CrAlLi$_{2}$S$_{4}$ (space group P2/c) by PBE → calculated band gap 1.76 eV
Rh$_{3}$YB$_{2}$ (space group P6/mmm), NSP calculation by r2SCAN → bulk modulus 225 GPa
RbScC$_{2}$O$_{6}$ (space group R$\bar{3}$m), NSP calculation by r2SCAN → bulk modulus 51 GPa
monoclinic Na4CoO3 (space group Cc) by r2SCAN → largest atomic moment 2.30 μB, magnetisation 0.00 T, lead of parallel spins over the best other order -6 meV per magnetic atom
KMnGa2As (space group P4/nmm) by PBE → energy of formation -0.22 eV/atom
lithium metaphosphate (LiPO$_{3}$) (space group Aem2) by r²SCAN0 → net moment 0.00 μB/atom
TlNaS$_{2}$ (space group I4/mcm) by r2SCAN → density 5.20 g/cm³, energy above competing phases 44 meV/atom, cohesive energy 2.92 eV/atom
V$_{3}$LiO$_{4}$ (space group I4/mmm) by r2SCAN → bulk modulus 189 GPa, shear modulus 113 GPa, Young's modulus 282 GPa
KTl2BiF6 (space group Fm-3m) by r2SCAN → density 6.08 g/cm³, cohesive energy 3.58 eV/atom
RuSeS (space group P213) by HSE06 → calculated least direct gap 1.70 eV
TiCe$_{3}$P$_{5}$ (space group P6$_{3}$/mcm) by PBE → density 5.93 g/cm³, energy above competing phases -3 meV/atom, cohesive energy 5.28 eV/atom, states at Fermi level 1.44 per eV per atom
triiron tetraselenide (Fe$_{3}$Se$_{4}$) (space group Pmm2) by HSE06 → calculated least direct gap 1.23 eV
tetragonal dimagnesium titanate, start: r²SCAN by G₀W₀@r²SCAN → least direct gap by G0W0 from r2SCAN 6.08 eV, excess of the least direct gap over the band gap by G0W0 from r2SCAN 0.00 eV
NiCaSi$_{2}$O$_{6}$ (space group C2/c) by r²SCAN+U → volume 10.9 Å³/atom; vs observed: volume 10.88 Å³/atom (diffraction)
hexagonal trisodium antimonide (space group P6$_{3}$/mmc) by r²SCAN+rVV10 → net moment 0.00 μB/atom
CdBaSb (space group C2/m) by r2SCAN → volume 32.9 Å³/atom